Calculated properties

LDA (VWN) run on 1T-VS2 (P-3m1), +2.25% shear strain between [11-20] and [0001] finished: total magnetic moment per atom = 0.0 μB/atom
WC run on CrRh4 (I4/m) finished: total magnetic moment per atom = 0.3 μB/atom
LDA+SOC run on Al2Mn (#191) (remark: not the ground state) finished: total magnetic moment per atom = 0.6 μB/atom
r2SCAN run on CoSr2O3 (#71) finished: total magnetic moment per atom = 0.2 μB/atom
r2SCAN run on RuK2Br6 (#225) finished: total magnetic moment per atom = 0.2 μB/atom
HSE06 run on CoFeTaSi (#216) finished: total magnetic moment per atom = 0.5 μB/atom
TASK run on FeCaOTe (#11) finished: total magnetic moment per atom = 0.0 μB/atom
r2SCAN+rVV10 run on FeLiO6Cl (#149) finished: total magnetic moment per atom = 0.2 μB/atom
r2SCAN run on Sn2Co2Ba (#139) finished: total magnetic moment per atom = 0.6 μB/atom
HSE12s run on L12 Ni3Mn, +2% uniaxial strain parallel to [110] (remark: doubtful: the cell isn't fully relaxed) finished: total magnetic moment per atom = 1.8 μB/atom [measured: unstrained Ni0.75Mn0.25 (Pm-3m): saturation moment per atom = 1.02 μB (atomically ordered)]
AM05 run on CrHf2N3 (#71), (001) biaxial strain, ε = -1.5% finished: total magnetic moment per atom = 0.4 μB/atom
AM05 run on MnCr2Zr (#216), lattice fixed to that of TiCr2Mn finished: total magnetic moment per atom = 0.0 μB/atom
TM run on GaNi2Ag (#123), lattice fixed to that of PdNi2Ga finished: total magnetic moment per atom = 0.0 μB/atom
r2SCAN run on Mn3LiS4F2 (#164), -1% uniaxial strain parallel to [11-20] finished: total magnetic moment per atom = 1.2 μB/atom
HSE06 run on half-Heusler BiPtEr, (001) biaxial strain, ε = -2% finished: total magnetic moment per atom = 1.0 μB/atom
PBEsol run on MoCuO4-III, (010) biaxial strain, ε = -3% (remark: not the ground state; doubtful: two programs disagree under PBEsol) finished: total magnetic moment per atom = 0.0 μB/atom
PBEsol run on D019 Co3Mo (#194) finished: total magnetic moment per atom = 0.2 μB/atom
PBEsol+SOC run on L12 Pt3Cr (#221) finished: total magnetic moment per atom = 0.7 μB/atom [measured: saturation moment per atom = 0.63 μB (spontaneous magnetization)]
r2SCAN+rVV10 run on Au2NiIr2 (#166) finished: total magnetic moment per atom = 0.2 μB/atom
BLYP run on Co3Fe2Mn (#123) finished: total magnetic moment per atom = 2.3 μB/atom
LDA run on Fe2GaC (C2/m) (remark: not the ground state) finished: total magnetic moment per atom = 0.4 μB/atom
HSE06 run on MoCs2F5 (#123), (001) biaxial strain, ε = +1.5% (remark: not the ground state) finished: total magnetic moment per atom = 0.4 μB/atom
LDA run on GaNiO3 (#194), (11-20) biaxial strain, ε = -0.5% finished: total magnetic moment per atom = 0.2 μB/atom
PBEsol run on BiYGd (#139) finished: total magnetic moment per atom = 2.6 μB/atom
PBEsol+SOC run on Ir3Fe (#10) finished: total magnetic moment per atom = 0.0 μB/atom
revPBE0 run on CrLi2OBr5 (#8) (remark: doubtful: it relaxed to a cell whose proportions differ from the given one's by over 8%) finished: total magnetic moment per atom = 0.1 μB/atom
mBEEF run on Mn2CSb (#194), lattice fixed to that of Nb2CSb finished: total magnetic moment per atom = 1.7 μB/atom
r2SCAN run on VFeCoGa (F-43m), -0.8% biaxial strain in the (001) plane finished: total magnetic moment per atom = 0.3 μB/atom
r2SCAN run on CoMn3 (#221), lattice fixed to that of Mn3Ir finished: total magnetic moment per atom = 3.4 μB/atom
PBEsol run on NiVCaSb2 (#22) finished: total magnetic moment per atom = 0.3 μB/atom
optB88-vdW run on ScMnAsO (P4/nmm) finished: total magnetic moment per atom = 0.4 μB/atom
AM05 run on Ir2Au (Fd-3m) finished: total magnetic moment per atom = 0.1 μB/atom